First-principles data

| Compound | Symmetry | System | Functional | Remark | Result | lab value |
|---|---|---|---|---|---|---|
| Hf4SiC2 | P21/m | neutral point defect Va_Si, 28-atom supercell | HISS | - | density of states within about 0.4 eV of the Fermi level 0.329 states/eV per atom | - |
| NaLi2AcP2 | P-3m1 | - | r2SCAN+rVV10 | - | calculated widest gap near the Fermi level 1.200 eV; calculated gap between filled and empty levels 1.200 eV | - |
| AuAg4 intermetallic | I4/m | (110) surface plane, thickness t = 4.5 Å | EAM (force field) | - | surface energy 1.1 J/m2 | - |
| vanadium arsenide (V3As2) | P4/m | point defect Ga_As (8-fold site), substitution level 1/16 | r2SCAN+rVV10 | doubtful: it includes the strain energy of another functional's geometry | substitution energy 1.2 eV | - |
| rubidium gallium phosphide (RbGaP) | C2/m | (010) surface plane, thickness t = 7.9 Å | GGA-PBEsol | - | electron affinity 1.8 eV | - |
| Sc4Pt2CuCd | C2/m | - | r²SCAN | - | volume 18 Å³/atom | - |
| chalcopyrite zinc tin arsenide | - | vanadium on the Sn site, substitution level 1/8 | GGA-PBEsol | - | net spin moment of the cell 1 μB; largest spin moment on one atom 1.155 μB | - |
| LaYRuPd intermetallic | F-43m | (110) surface plane, thickness t = 7.4 Å | r²SCAN | - | mean distance to the nearest neighbour 2.866 Å; distance between the film's outermost nuclei 5.415 Å; shortest distance between two atoms 2.689 Å | - |
| (11-20)-oriented ordered InP0.6As0.4 surface | R-3m | thickness t = 3.9 Å | HSE06 | doubtful | calculated band gap 0.3 eV | InP0.6As0.4 (alloy, F-43m): band gap = 0.93 eV (film, 4 K, photoluminescence) |
| CuAlSeS | Cc | - | r²SCAN | - | formation energy -0.9 eV/atom | - |
| CdAs2 | I4122 | Re substituting for Cd, 1 in 8 | LDA | doubtful: the moment doesn't fit the electron count, so bands are partly filled on this k-mesh | calculated gap between filled and empty levels 0.000 eV | - |
| cesium manganese fluoride (CsMnF4) | P4/n | point defect Ni_Mn, substitution level 1/4 | r²SCAN | - | net spin moment of the cell 13 μB; largest spin moment on one atom 3.341 μB | - |
| cadmium mercury zinc sulfide (CdHg2ZnS4) | I-42m | - | r²SCAN | - | formation energy -0.6 eV/atom | - |
| calcium gallium germanide (Ca3Ga2Ge2) | Immm | - | GAM | - | density of states within about 0.2 eV of the Fermi level 0.343 states/eV per atom | - |
| Ta2MoCo9 | P-3m1 | (0001) surface, 18.6 Å film | GGA-PBEsol | - | surface energy 3.0 J/m2 | - |
| PtNi2Sn4 intermetallic | R-3m | neutral point defect Pt_Sn (10-fold site), 28-site supercell, all Δμ = 0 relative to the elemental phases | HSE06 | doubtful: it includes the strain energy of another functional's geometry | formation energy 0.2 eV | - |
| scandium zirconium niobium carbide (ScZr2NbC4) | Imma | - | mBEEF | doubtful: it includes the strain energy of another functional's geometry | formation energy -0.8 eV/atom | - |
| (0001)-oriented NiGeO3 surface | R-3 | thickness t = 9.1 Å | r2SCAN+rVV10 | - | largest spin moment on one atom 1.677 μB | - |
| NbMo8 intermetallic | I4/mmm | (110) surface plane, thickness t = 20.0 Å | LDA | - | calculated band gap 0.0 eV | - |
| wolframite-type GaTaO4 | P2/c | Na substituting for Ta, 1 in 8 | HISS | - | calculated widest gap near the Fermi level 2.212 eV; calculated gap between filled and empty levels 0.033 eV; net spin moment of the cell 4 μB; largest spin moment on one atom 0.824 μB | undoped GaTaO4 (P2/c): band gap = 4.61 eV (powder, diffuse reflectance) |
| In2AlTe3 | C2/m | - | HSE06+D3 | - | volume 34 Å³/atom | - |
| (101)-oriented Cs2TeCl4I2 surface | I4/mmm | thickness t = 6.3 Å | GGA-PBEsol | - | calculated smallest direct gap 2.285 eV | - |
| lanthanum bismuth antimonide (LaBi2Sb2) | Cmcm | - | GGA-PBEsol | - | formation energy -0.5 eV/atom | - |
| yttrium scandium nitride (Y2ScN3) | P-3m1 | - | HLE17 | - | calculated widest gap near the Fermi level 0.593 eV; calculated gap between filled and empty levels 0.593 eV | - |
| SnTiNb2S8 | - | neutral S vacancy (site 6 of 8) in a sheet, 36-atom cell | HSE06 | - | density of states within about 0.4 eV of the Fermi level 0.166 states/eV per atom | - |
| tin zirconium oxide (SnZrO3) | P4mm | - | LDA | - | volume 14 Å³/atom | - |
| PtSe2Br2 | C2/m | sheet, 1 layer | LDA | - | calculated band gap 0.7 eV | - |
| Cr2Mn intermetallic | P-3m1 | (10-11) surface plane, thickness t = 9.9 Å | HSE06 | - | work function 3.9 eV | - |
| Ti2NbSi2 | P4/mbm | Zr substituting for Ti, 1 in 12 | HSE06 | doubtful: it includes the strain energy of another functional's geometry | substitution energy 0.0 eV | - |
| LaH2I | P-3m1 | - | r2SCAN+D3(BJ) | - | electron effective mass 1.03 m_e | - |
| Au5Ag6Zn intermetallic | Immm | (001) surface plane, thickness t = 6.0 Å | r2SCAN+D4 | doubtful | density of states within about 0.2 eV of the Fermi level 0.306 states/eV per atom | - |
| Ti2V2W3 intermetallic | R-3m | (10-11) surface plane, thickness t = 11.2 Å | GGA-PBEsol | - | work function 3.7 eV | - |